Calculated properties

CdZn4S5 (R3m) by PBEsol (remark: without LO-TO splitting) -> top zone-centre optical mode 343 cm-1
In2SeS (P63mc) by PBE+D3(BJ) (remark: without LO-TO splitting) -> top zone-centre optical mode 270 cm-1
orthorhombic TiSnS4 (No. 74) by PET-OMAD-S (machine-learned potential) (remark: without LO-TO splitting) -> top zone-centre optical mode 349 cm-1
orthorhombic FeCoB2 (No. 38) by MACE-MPA-0 (machine-learned potential) (remark: without LO-TO splitting) -> top zone-centre optical mode 717 cm-1
tetragonal ordered Sc0.8In0.2N (No. 139) by PET-OMat-S (machine-learned potential) (remark: without LO-TO splitting) -> top zone-centre optical mode 614 cm-1
monoclinic ordered Ta0.2Nb0.8Ru (No. 12) by PBEsol (remark: without LO-TO splitting) -> top zone-centre optical mode 247 cm-1
Ge3C (P3m1) by PET-OMat-S (machine-learned potential) (remark: without LO-TO splitting) -> top zone-centre optical mode 614 cm-1
hexagonal CoCu (No. 194) by PBEsol (remark: without LO-TO splitting) -> top zone-centre optical mode 283 cm-1
hexagonal Hf3As2S3 (No. 189) by MACE-MPA-0 (machine-learned potential) (remark: without LO-TO splitting) -> top zone-centre optical mode 335 cm-1
trigonal LuY2Ni3Sb3 (No. 156) by PBE (remark: without LO-TO splitting) -> top zone-centre optical mode 206 cm-1
monoclinic ordered In0.4Ga0.4Al0.2As (No. 8) by SevenNet-l3i5 (machine-learned potential) (remark: without LO-TO splitting) -> top zone-centre optical mode 326 cm-1
tetragonal Ti2HfCN2 (No. 139) by MACE-MPA-0 (machine-learned potential) (remark: without LO-TO splitting) -> top zone-centre optical mode 565 cm-1
orthorhombic zirconium orthogermanate (No. 65) by PBEsol (remark: without LO-TO splitting) -> top zone-centre optical mode 781 cm-1 [experiment: ZrGeO4 (I41/a): highest zone-centre phonon = 802 cm⁻¹ (powder, Raman spectroscopy)]
orthorhombic ordered Ta0.5Nb0.5WO4 (No. 35) by PBEsol (remark: without LO-TO splitting) -> top zone-centre optical mode 769 cm-1
tetragonal Ga2AlPAs2 (No. 119) by PET-OMat-S (machine-learned potential) (remark: without LO-TO splitting) -> top zone-centre optical mode 377 cm-1
monoclinic ordered Sc0.8Al0.2N (No. 12) by PBEsol (remark: without LO-TO splitting) -> top zone-centre optical mode 651 cm-1
trigonal AuCuSn2 (No. 164) by PBEsol (remark: without LO-TO splitting) -> top zone-centre optical mode 209 cm-1
YSc3InN5 (I4mm) by PBEsol (remark: without LO-TO splitting) -> top zone-centre optical mode 642 cm-1
monoclinic NbWGe2Si2 (No. 8) by PET-OMAD-S (machine-learned potential) (remark: without LO-TO splitting) -> top zone-centre optical mode 333 cm-1
trigonal ordered ZnSe0.5Te0.5 (No. 156) by PW91 (remark: without LO-TO splitting) -> top zone-centre optical mode 210 cm-1
Ti2VCN2 (Immm) by PET-OMat-S (machine-learned potential) (remark: without LO-TO splitting) -> top zone-centre optical mode 680 cm-1
monoclinic Y2ScNbO7 (No. 8) by PBE (remark: without LO-TO splitting) -> top zone-centre optical mode 852 cm-1
orthorhombic TiWGe2Si2 (No. 22) by SevenNet-l3i5 (machine-learned potential) (remark: without LO-TO splitting) -> top zone-centre optical mode 370 cm-1
orthorhombic ordered Ga0.6Al0.4As0.8Sb0.2 (No. 44) by PET-OMAD-S (machine-learned potential) (remark: without LO-TO splitting) -> top zone-centre optical mode 367 cm-1
ScInN2 (P4/mmm) by PBEsol (remark: without LO-TO splitting) -> top zone-centre optical mode 508 cm-1
MnSiSb2 (P3m1) by PBEsol (remark: without LO-TO splitting) -> top zone-centre optical mode 364 cm-1
Ga5P2As2Sb (I-4m2) by PBEsol (remark: without LO-TO splitting) -> top zone-centre optical mode 345 cm-1
trigonal B4N2PAs (No. 156) by SevenNet-0 (machine-learned potential) (remark: doubtful: it relaxed to a cell whose proportions differ from the given one's by over 8%; without LO-TO splitting) -> top zone-centre optical mode 1073 cm-1
rhombohedral NbSiC2 (No. 160) by PBEsol (remark: without LO-TO splitting) -> top zone-centre optical mode 702 cm-1
monoclinic CoAl7 (No. 12) by PET-OMat-S (machine-learned potential) (remark: without LO-TO splitting) -> top zone-centre optical mode 401 cm-1
CdHgZnS3 (P3m1) by Stillinger-Weber (force field) (remark: without LO-TO splitting) -> top zone-centre optical mode 445 cm-1